Computed values

PbBr₂ (Cmce) was studied in GW (G₀W₀@PBE) (remark: doubtful: a label or description may not fit the structure that was computed), where its calculated minimum vertical band gap equals 3.736 eV. In experiments on PbBr2 (Pnma), the band gap is 4.23 eV (from exciton spectrum).
Within DFT (PBE), Fe₂CoPt (Amm2) (+1.5% uniaxial strain along [001]) is found to have a V/N of 12.8 Å3/atom.
V₂RuNiSi₂ (R3m) was studied in DFT (PBEsol), where its ΔEf equals -0.11 eV/atom.
Within DFT (PBE), PbBi₂SnO₆ (R32) (at 6 GPa) is found to have a V/N of 16.1 Å3/atom.
Within PET-OMAD-S (machine-learned potential), In₄Ga₂PSb₅ (P3m1) is found to have a GH of 21.57 GPa, a Hill-averaged Young's modulus of 55.85 GPa, an elastic modulus C11 of 73.16 GPa, an elastic modulus C12 of 32.80 GPa, an elastic modulus C13 of 25.27 GPa and an elastic modulus C33 of 95.68 GPa.
NaCl-type RbBr was studied in DFT (PBEsol), where its a equals 6.844 Å, its calculated density equals 3.427 g/cm³ and its average distance from each atom to its closest neighbor equals 3.422 Å. In experiments on RbBr (Fm-3m), a = 6.85 Å (rock-salt, 298 K) and the density is 3.35 g/cm³ (cubic, 298 K).
MnVP₂ (P3̄m1) was studied in AM05, where its total magnetic moment per atom equals 0.29 μB/atom.
Within DFT (PBEsol), WTi₃Si₄ (Pmm2) (-0.5% biaxial strain in the (010) plane) is found to have a V/N of 14.4 Å3/atom.
Within r²SCAN+D3(BJ), Al2TeSe (R3m) is found to have a hole conductivity effective mass (directional harmonic mean) of 0.432 m_0.
Within PET-OMAD-S+D3(BJ) (machine-learned potential), β-cristobalite SiO₂ (Fd3̄m) is found to have a V/N of 17.0 Å3/atom. Measurements on it find a volume of 15.04 Å³/atom (diffraction).
Within HSE06 hybrid DFT, SiGe (Cm) (+1.6% biaxial strain in the (010) plane) is found to have a calculated band gap Eg of 1.01 eV. Experiment gives Si0.5Ge0.5 (alloy, amorphous) an optical gap of 1.45 eV (film, hydrogenated a-Si,Ge:H, about 50 at.% Ge, glow discharge, Tauc plot).
BaSrO₂ (R3̄m) (-3% biaxial strain in the (0001) plane) was studied in MACE-MPA-0 (machine-learned potential), where its total energy per atom referenced to zero strain equals 16.76 meV/atom and its average of the two in-plane principal stresses (tension taken as positive) equals -4.787 GPa.
A two-dimensional structure of TiPtSe₂Te₂ (+1% uniaxial strain along a shortest lattice vector) was studied in DFT-LDA, where its density of states N(E) averaged over approximately EF ± 0.2 eV equals 0.278 states/eV per atom.
Within optB86b-vdW, HfVN2 (P3m1) is found to have a density of states N(E) averaged over approximately EF ± 0.4 eV of 0.574 states/eV per atom.
PtNi₃Al₄ (P4/mmm) (+1.6% biaxial strain in the (001) plane) was studied in DFT (PBE) (remark: doubtful), where its total energy per atom referenced to zero strain equals 1.649 meV/atom.
TiO₂-II was studied in GFN1-xTB (tight binding), where its hole conductivity effective mass (directional harmonic mean) equals 1.052 m_0. Measurements on TiO2 (anatase, I41/amd) find a hole mass of 0.8 m_e.
Within DFT (PBEsol), Y₂ScGaN₄ (R3m) is found to have a ΔEf of -1.43 eV/atom.
Zn4TeO7 (F-43m) was studied in DFT (PBEsol), where its B0 equals 135 GPa.
Within DFT (PBE), Fe₂Co₄GePb (P4/mmm) is found to have a density of states N(E) averaged over approximately EF ± 0.2 eV of 0.705 states/eV per atom, a spin polarization around the Fermi energy of -34.57 % and a maximum local spin moment of 2.803 Bohr magnetons.
A sheet of CuO was studied in DFT (PBE) (remark: doubtful: a missing or small moment may come from starting with too little spin, or none), where its work function Φ equals 4.93 eV.
Within MACE-MPA-0+D3(BJ) (machine-learned potential), GaTe (P63mc) is found to have a B0 of 31 GPa. Measurements on GaTe (C2/m) find a bulk modulus of 36.1 GPa (high-pressure diffraction).
InGaN₂ (Cm) was studied in HSE06@PBE, where its calculated band gap Eg equals 1.29 eV. When In0.5Ga0.5N (alloy, wurtzite, P63mc) is measured, the band gap is 1.75 eV (film, 295 K, optical absorption).
B3PAsSb (P3m1) was studied in PET-OMAD-S (machine-learned potential), where its GH equals 96.53 GPa, its Hill-averaged Young's modulus equals 232.1 GPa, its elastic modulus C11 equals 268.1 GPa, its elastic modulus C12 equals 65.05 GPa, its elastic modulus C13 equals 51.18 GPa and its elastic modulus C33 equals 297.4 GPa.
Within PET-OMat-S (machine-learned potential), pyrite-type PtP₂ (+3% biaxial strain in the (001) plane) is found to have a total energy per atom referenced to zero strain of 33.34 meV/atom and an average of the two in-plane principal stresses (tension taken as positive) of 10.53 GPa.